DFT results

YRhNiB₂C (I-4m2), (100)-oriented surface, 7.2 Å thick layer by HSE06 → electronic DOS in a window of about ±0.2 eV centered on the Fermi energy 0.206 states/eV per atom
Ca₂AgIn₈ (P4/mmm), point defect Va_Ag[0], 44-atom supercell by r2SCAN → average displacement of first-nearest-neighbor atoms away from the defect site -0.162 Å, maximum host-atom displacement Δr_max 0.163 Å
SrCa₃Cu₂Sb₂ (P-4m2) by SevenNet-l3i5+D3(BJ) (machine-learned potential) → formation energy per atom -0.55 eV per atom
Ba₂AgCuTe₂F₂ (P-4m2), point defect Va_F[0] (site 2 of 2), supercell size: 32 atoms, reference: pure elements by r2SCAN → ΔE_f 6.49 eV
ScIrGa₂, (110)-oriented film, about 8 Å thick, orientation given in the ordered crystal's axes, with hafnium in place of the outermost scandium by r2SCAN → work function Φ 3.77 eV
indium(I) selenide (C2/m), point defect Pb_In (next to 4 In and 2 Se), 1-in-16 replacement by PBEsol → energy of substitution 0.32 eV
NbMo₃Se₆Te₂ (P1), point defect P_Se (site 1 of 6), 1-in-12 replacement by r²SCAN+D3(BJ)-ATM (remark: doubtful: the average over energy may be far from the value at the Fermi level itself, and can even change the other way) → electronic DOS in a window of about ±0.4 eV centered on the Fermi energy 0.365 states/eV per atom
Hf₂Nb₃TiC₆ (C2/m), (100)-oriented surface, 4.8 Å thick layer by r²SCAN+SOC → electronic DOS in a window of about ±0.2 eV centered on the Fermi energy 0.464 states/eV per atom
CaIrGa6 (P4/mmm) by HSE06 → theoretical energy gap 0.00 eV
TiRhCu2 (I4/mmm), (100) surface, 3.6 Å film by rMS-RPBEl → electronic DOS in a window of about ±0.2 eV centered on the Fermi energy 0.820 states/eV per atom
Ga₂Si₂O₇ (P2₁/c), (010)-oriented surface, 14.1 Å thick layer by r2SCAN → conduction band minimum below the vacuum level 4.59 eV
scandium vanadate (Cmcm), point defect Ta_V, 1-in-6 replacement by PBEsol → theoretical largest energy gap near the Fermi level 3.107 eV, theoretical HOMO-LUMO gap 3.107 eV [lab value: undoped ScVO4 (I41/amd): optical gap 3.49 eV (77 K, lowest band of the luminescence excitation spectrum)]
WMo₃Se₆Te₂ (Pm) by HSE06 → theoretical largest energy gap near the Fermi level 1.089 eV, theoretical HOMO-LUMO gap 1.089 eV
CoNi2 (Immm), neutral Ni vacancy, 27-atom cell by r2SCAN → electronic DOS in a window of about ±0.4 eV centered on the Fermi energy 0.908 states/eV per atom, spin polarization near the Fermi level -69.61 %, net spin magnetic moment per cell 29.46 Bohr magnetons, max. atomic spin moment m_s 2.101 Bohr magnetons
Sc2SnN (P63/mmc), (11-20) surface, 4.9 Å film by r2SCAN → ⟨d_NN⟩ 2.322 Å, film thickness measured between the outermost atomic centers 3.253 Å, shortest nearest-neighbor distance 2.044 Å
B8 aluminum arsenide, point defect Cr_Al, 1-in-18 replacement by SevenNet-l3i5 (machine-learned potential) → energy of substitution 0.07 eV